Simulation summary

Compound  Symmetry  Case  Theory  Remark  Result  observed
wurtzite InSb  -  +1% (101̄0) biaxial strain  GGA-PBE  -  lowest zone-center optical phonon frequency (negative if imaginary) 29.41 cm^-1  -
CdZnPBr  Cm  on the lattice of FeZnPBr  GGA-PBE  -  average nearest-neighbour interatomic distance 2.468 Å; mean bond length between the Cd site and its 3 nearest neighbours 2.619 Å  -
monoclinic scandium aluminum gallium nitride Sc₄AlGaN₆  C2/m, No. 12  +2.4% (001) biaxial strain  r²SCAN  without LO-TO splitting  highest optical phonon frequency at Γ 650 cm^-1  -
orthorhombic tantalum vanadium carbide Ta₃VC₄  Pmmm, No. 47  -  DFT-LDA  -  DOS near EF (about ±0.2 eV) 0.381 states/eV per atom  -
orthorhombic indium gold oxide InAuO  Cmme, No. 67  -  PBE+D4  -  DOS near EF (about ±0.2 eV) 0.077 states/eV per atom  -
cubic nickel aluminum germanide Ni₂AlGe  Fm3̄m, No. 225  -  PET-OMat-S (machine-learned potential)  -  K0 150 GPa  -
Ag  Fm-3m  -  PW91  -  elastic stiffness coefficient c44 40.63 GPa; Hill-averaged Poisson ratio 0.367; polycrystalline longitudinal sound velocity 3.577 km s⁻¹; isotropic aggregate VS 1.640 km s⁻¹; Debye temperature ΘD from the average sound velocity 210.6 K  C44 46.1 GPa (A1, single crystal, 298 K, adiabatic), Poisson's ratio 0.367 (isotropic), longitudinal speed of sound 3.6 km/s (isotropic), transverse speed of sound 1.61 km/s (polycrystal, 295 K), Debye temperature 212 K (fcc, at T near the Debye temperature, x-ray diffraction)
orthorhombic hafnium niobium nitride HfNbN₂  Imma, No. 74  under 10 GPa  GGA-PBEsol  -  average volume per atom 10.6 Å^3/atom  -
cubic BAs  F-43m  +3.38% shear strain between [110] and [001]  r²SCAN  -  electron effective mass 0.30 mₑ  -
trigonal S  P3₁21, No. 152  -  DFT-LDA  doubtful  lattice parameter a 4.035 Å  -
tetragonal strontium yttrium gallium oxide SrYGaO₄  I4mm, No. 107  under 16 GPa  HSE06@PBE  -  calculated minimum direct band gap 6.014 eV  -
cubic Al-Sn compound Al₃Sn  Pm3̄n, No. 223  -  WC  without LO-TO splitting  highest optical phonon frequency at Γ 330 cm^-1  -